r2SCAN predicts that pyrite-type GeN2 (Pa-3) (-2% uniaxial strain along [111]) has an E_onset (α = 10 μm⁻¹) of 4.130 eV, a spectral reflectance at 589 nm of 19.98 %, a real part of the complex refractive index at 589 nm of 2.617, a k (589 nm) of 0.000, a real part of the complex refractive index at 193 nm of 3.341 and a k (193 nm) of 1.317. SCAN0 predicts that BaS (No. 194) (under +6.75% shear between [0001] and [11-20]) has a calculated minimum direct energy gap of 4.032 eV. In experiments on unstrained BaS (NaCl type, Fm-3m), the smallest direct gap is 3.94 eV (single crystal, 2 K, direct gap at X point). r2SCAN predicts that FePtNi4 (No. 65) has a lattice constant a of 3.619 angstrom, a unit-cell parameter b of 10.67 angstrom, a unit-cell parameter c of 3.633 angstrom, a crystallographic density Dx of 11.50 g/cm^3, a ⟨dNN⟩ of 2.501 angstrom and a minimum distance from Ni to its nearest neighbors of 2.460 angstrom. LDA gives C12H24N2S2 (No. 2) an electron effective mass of 3.40 m0. LDA predicts that AuCu3-type UPb3 (No. 221) has a calculated electronic band gap of 0.00 eV. In experiments on UPb3 (Pm-3m), the band gap is 0 eV (a metal, no gap). r²SCAN+rVV10 gives Mn5Co (No. 189) a DOS near EF (about ±0.2 eV) of 1.184 states/eV per atom. vdW-DF-C09 predicts that Ag7In (No. 225) has a heat of formation of -0.03 eV/atom. HSE06 predicts that Ti7Ru (No. 139) has a heat of formation of -0.11 eV/atom. PBEsol gives PdBr2 (Pa-3) a lattice constant a of 6.385 angstrom, a crystallographic density Dx of 6.792 g/cm^3 and a ⟨dNN⟩ of 2.610 angstrom. As measured, PdBr2 (amorphous) has a density of 5.173 g/cm³ (288 K). TM gives CdZrF6 (No. 163) a calculated minimum direct energy gap of 6.008 eV. PET-OMat-S (machine-learned potential) predicts that K2AgAuS2 (No. 187) (P-6m2 ordering, 50% unlike pairs) has a relative energy taking the P-6m2 atomic ordering with 0% unlike-species pairs as zero of 4.261 meV per atom. MS1 gives HfPd2NiGe2 (No. 115) a DOS near EF (about ±0.2 eV) of 0.605 states/eV per atom. PBEsol gives Ba5Ga5Sn (No. 187) (under biaxial strain of -1.2% in the (0001) plane) an atomic volume of 29.8 Å³ per atom. r²SCAN+rVV10 gives Hf4Mn (No. 87) a heat of formation of 0.00 eV/atom. PET-OMat-S (machine-learned potential) predicts that Ag3Ga2InSeS5 (P1) (remark: without LO-TO splitting) has an ω_max(Γ) of 341 cm^-1. rVV10 predicts that C14H4S12 (No. 4) (uniaxially strained by -0.8% along [100]) (remark: doubtful: the cell isn't fully relaxed) has a strain-induced change in total energy of 0.133 meV per atom and a uniaxial stress (tension positive) of -0.211 GPa. PBEsol predicts that Cd3Be2Se5 (No. 44) has a crystallographic density Dx of 5.410 g/cm^3, a ⟨dNN⟩ of 2.376 angstrom, a lattice constant a of 3.971 angstrom, a unit-cell parameter b of 20.57 angstrom, a unit-cell parameter c of 5.638 angstrom and an average of the 4 shortest interatomic distances from the Be site of 2.283 angstrom. r²SCAN+D3(BJ) gives Ti3S3SeTe2 (No. 8) an average of the 6 shortest interatomic distances from the Ti site of 2.574 angstrom. BEEF-vdW gives HfAgGe2 (No. 129) an atomic volume of 18.3 Å³ per atom. PBEsol gives Cs3MoO3Cl3 (No. 146) a heat of formation of -1.96 eV/atom. HSE06 gives HfV3O6 (No. 148) a calculated minimum direct energy gap of 2.308 eV. vdW-DF-C09 gives In5AlP5Sb (P3m1) (remark: doubtful: it includes the strain energy of another functional's geometry) a heat of formation of -0.17 eV/atom. SevenNet-0 (machine-learned potential) predicts that Ru9Pt (P-6m2) has a C44 of 34.93 GPa, a VRH Poisson's ratio of 0.441, a polycrystalline longitudinal elastic wave velocity vl of 5.073 km/s, a vt (polycrystal) of 1.646 km/s and a Debye temperature from elastic constants of 230.1 K. r²SCAN+rVV10 gives IrAg7 (No. 225) (at a pressure of 12 GPa) a DOS near EF (about ±0.2 eV) of 0.366 states/eV per atom.